DFT results

intermetallic Ru₂Sn₃Pb in Fmm2, #42 by DFT (PBEsol) => bulk modulus B 128 GPa
NdZnAsO in P4/nmm by EV93 => calculated band-gap energy 0.0 eV [measured: band gap = 1.9 eV (optical)]
CdHg2ZnTe4 in P-4m2, neutral Cd vacancy, 32-atom cell by hybrid DFT (HSE06) => calculated widest gap in the density of states around E_F 0.840 eV, calculated energy gap between occupied and unoccupied states 0.000 eV
L21 FeCo₂Si, substitutional hafnium on the iron site, 1 in 8 by optB86b-vdW => electronic DOS in a window of about ±0.4 eV centered on the Fermi energy 1.080 states/eV per atom, spin polarisation near the Fermi level -63.00 %, M_tot per cell 36.94 μ_B, maximum local spin moment 2.688 μ_B
(101̄1) intermetallic Co₂Cu₂Al surface in R3̄m, #166, 4.4 Å film by DFT (PBEsol) => surface formation energy 2.0 J/m²
ordered W₀.₅Mo₂.₅Al in P4̄m2, #115, substitutional titanium on the tungsten site, 1 in 4 by r²SCAN+rVV10 => substitution energy -0.7 eV
(110) intermetallic Sr₄ZnIn₃ surface in P4/mmm, #123, 8.3 Å film by hybrid DFT (HSE06) => vacuum work function 3.1 eV
Ba4In2O in I41/amd, Bi substituting for In, 1 in 8 by hybrid DFT (HSE06) => electronic DOS in a window of about ±0.4 eV centered on the Fermi energy 0.296 states/eV per atom
Co3PtNi2 in I41/amd, (001) surface, 15.8 Å film by DFT (r2SCAN) => vacuum work function 4.6 eV
scandium tungsten bismuth oxide Sc₂WBiO₈ in Cmmm, #65 by PBEsol+D3(BJ)-ATM => electronic DOS in a window of about ±0.4 eV centered on the Fermi energy 0.111 states/eV per atom
tetragonal zircon VBiO₄ in I4₁/amd, #141, substitutional gallium on the bismuth site, 1 in 6 by hybrid DFT (HSE06) (remark: doubtful: the result may have an error that comes from the set-up or the analysis) => average nearest-neighbor distance at the 8-coordinate dopant site 2.467 Å
ordered Hg₀.₂₅Zn₀.₇₅Te in Cm, #8 by DFT (r2SCAN) => directionally averaged hole effective mass (harmonic mean) 0.186 m0
Ra₂TeH₂, thin (101)-oriented layer, about 8 Å thick (on the ordered crystal's own axes), with I for the outermost H by HSE12s => calculated band-gap energy 2.8 eV
Zr3Au3Cu2 in P-62m, Nb substituting for Zr, 1 in 9 by DFT (r2SCAN) => lattice parameter a 6.921 Å, length of lattice vector c 3.427 Å, average nearest-neighbor distance at the 10-coordinate dopant site 2.780 Å, relative variation of the volume per atom -1.239 %
(112̄0) LaCaAsSe surface in R3m, #160, 10.7 Å film by hybrid DFT (HSE06) => electron affinity 2.9 eV
Zr₆C₃O₂ in C2/m, #12 by DFT (PBEsol) => lowest zone-center optical phonon frequency (negative if imaginary) 181.6 cm^-1
CdZn3S3Se in P3m1, Mg substituting for Cd (next to 4 S), 1 in 8 by DFT (r2SCAN) => lattice parameter a 3.921 Å, length of lattice vector c 25.98 Å, average nearest-neighbor distance at the 4-coordinate dopant site 2.419 Å, relative variation of the volume per atom -0.365 %
indium gallium aluminum nitride InGa₂Al₄N₇ in R3m, #160, substitutional selenium on the nitrogen site (site 5 of 7), 1 in 21 by hybrid DFT (HSE06) (remark: doubtful: it includes the strain energy of another functional's geometry) => substitution energy 4.0 eV
SbP₅ in Cm, #8, substitutional germanium on the phosphorus site (site 2 of 5), 1 in 30 by HSE06+D3(BJ) (remark: doubtful: it includes the strain energy of another functional's geometry) => substitution energy -0.1 eV
intermetallic TiV₃ in Fm3̄m, #225, substitutional hafnium on the titanium site, 1 in 8 by AM05 (remark: doubtful: it includes the strain energy of another functional's geometry) => substitution energy 0.4 eV
Au₃Ba₆As₂P in Immm, #71 by PET-OMat-S+D3(BJ) (machine-learned potential) => bulk modulus B 39 GPa
intermetallic HfV₈Mo₃ in P3m1, #156, substitutional tantalum on the vanadium site (site 4 of 4), 1 in 24 by hybrid DFT (HSE06) => substitution energy 0.6 eV
Ba5SeS3Te in Cm by PBE0 (remark: doubtful: it includes the strain energy of another functional's geometry) => ΔE_mix vs. I4/m Ba₅Se₄Te and I4/m Ba₅S₄Te 2.708 meV atom⁻¹
rubidium platinum arsenide Rb₄PtAs₂ in R3̄m, #166, (112̄0)-oriented surface, 8.7 Å film by AM05 => vacuum work function 1.7 eV
(101̄0) intermetallic Mg₂Rh surface in P6̄2m, #189, 19.4 Å film by rev-vdW-DF2 => electronic DOS in a window of about ±0.2 eV centered on the Fermi energy 0.353 states/eV per atom
zirconium gallium antimonide Zr₆GaSb₂ in P6̄2m, #189 by rSCAN => calculated band-gap energy 0.0 eV
TiV2NiSi2 in R-3m, neutral Ni vacancy, 24-atom cell, from the pure elements by MACE-MPA-0 (machine-learned potential) => E_f 0.6 eV
zirconium molybdenum carbide Zr₂Mo₂C₃ in R3m, #160, (112̄0)-oriented surface, 6.3 Å film by hybrid DFT (HSE06) (remark: doubtful: it includes the strain energy of another functional's geometry) => surface formation energy 2.6 J/m²
VNbZr₂O₈F₂ in Cm, #8 by LDA+U (remark: doubtful) => directionally averaged hole effective mass (harmonic mean) 6.155 m0
niobium aluminum carbide Nb₃Al₂C in P4₁32, #213, substitutional gallium on the aluminum site, 1 in 8 by DFT (r2SCAN) => lattice parameter a 7.089 Å, average nearest-neighbor distance at the 12-coordinate dopant site 2.878 Å, relative variation of the volume per atom -0.252 %
palladium platinum antimonide PdPt₂Sb₂ in R3̄m, #166, (112̄0)-oriented surface, 8.0 Å film by hybrid DFT (HSE06) => calculated band-gap energy 0.0 eV
(112̄0) intermetallic PtAuBi₂ surface in R3̄m, #166, 4.0 Å film by DFT (PBEsol) => surface formation energy 0.7 J/m²